Calculated properties

Within r²SCAN+rVV10, Au1 In1 Mg1 S2 in P4/nmm is found to have a formation enthalpy of -0.84 eV atom⁻¹. As1 Co1 K1 in P4/nmm was studied in r²SCAN+rVV10, where its formation enthalpy equals -0.31 eV atom⁻¹. Within DFT-r2SCAN, Ag4 Cd1 Fe2 O8 Sn1 in P1 is found to have a formation enthalpy of -0.96 eV atom⁻¹. Mg1 N8 Sc6 V1 in Fm-3m was studied in DFT-r2SCAN, where its formation enthalpy equals -1.89 eV atom⁻¹. Cu1 Mg1 Mn1 Pt1 Se4 in P-3m1 was studied in r²SCAN+rVV10, where its formation enthalpy equals -0.72 eV atom⁻¹. low-temperature Mn4Al11 (no spin) was studied in DFT-r2SCAN, where its formation enthalpy equals -0.17 eV atom⁻¹. As measured, Mn4Al11 (P-1) has a formation enthalpy of -318.1 kJ/mol, or -0.2198 eV/atom. AgF2 in Pna21 was studied in DFT-r2SCAN, where its formation enthalpy equals -1.33 eV atom⁻¹. Experimentally, AgF2 (Pbca) has a formation enthalpy of -360 kJ/mol (298 K). Within DFT-r2SCAN, K2BaGd2O5 in R3m is found to have a formation enthalpy of -2.83 eV atom⁻¹.